When wurtzite MnO [P63mc] (spins ferromagnetic) is calculated with PBE (remark: doubtful: it includes the strain energy of another functional's geometry), the formation energy is -1.43 eV per atom. When MnO (Fm-3m) is measured, the formation enthalpy is -385.2 kJ/mol (powder, tabulated thermochemical value).
When Pb6SeS2Te3 [P31m] is calculated with r2SCAN, the formation energy is -0.43 eV per atom.
When tetragonal CsPbBr3 [I4/mcm] is calculated with LDA, the formation energy is -1.54 eV per atom.
We ran r²SCAN+rVV10 on rhombohedral Sn5Pb4Si [R3m] (remark: doubtful: it includes the strain energy of another functional's geometry) and found that its formation energy is 0.19 eV per atom.
When PbSnCO [P3m1] is calculated with LDA (remark: doubtful: it includes the strain energy of another functional's geometry), the formation energy is 0.03 eV per atom.
We ran PET-OMat-S (machine-learned potential) on trigonal InGaPAs [P3m1] and found that its formation energy is -0.28 eV per atom.
When orthorhombic Na2Co2Ge2O7 [Ama2] is calculated with PBE+U, the formation energy is -1.90 eV per atom.
When orthorhombic SbAlPAs [Pmm2] is calculated with PBE, the formation energy is 0.01 eV per atom.
We ran PET-OMAD-S (machine-learned potential) on CdZnSe2 [R-3m] and found that its formation energy is -0.44 eV per atom.
When cubic Ta4Co7Ge6 [Im-3m] is calculated with PBE+rVV10L (remark: doubtful: it includes the strain energy of another functional's geometry), the formation energy is -0.32 eV per atom.
We ran PBE on hexagonal BaZrSe3 [P63/mmc] and found that its formation energy is -1.61 eV per atom.
We ran PBE on cubic La2O3 [Ia-3] (remark: doubtful: it includes the strain energy of another functional's geometry) and found that its formation energy is -3.47 eV per atom. Experimentally, La2O3 (A-type hexagonal, P-3m1) has a formation enthalpy of -1790 kJ/mol (298 K).
When tetragonal Fe2Co3Pt3 [P4mm] is calculated with PET-OMat-S (machine-learned potential), the formation energy is -0.12 eV per atom.
We ran MACE-MPA-0+D3(BJ) (machine-learned potential) on tetragonal Mg3Zn2Se5 [I4/mmm] and found that its formation energy is -0.98 eV per atom.
We ran LAK on orthorhombic SnWO5 [Amm2] (remark: doubtful: it includes the strain energy of another functional's geometry) and found that its formation energy is -2.05 eV per atom.
We ran PBEsol on tetragonal Zn2SSe [P-4m2] and found that its formation energy is -0.74 eV per atom.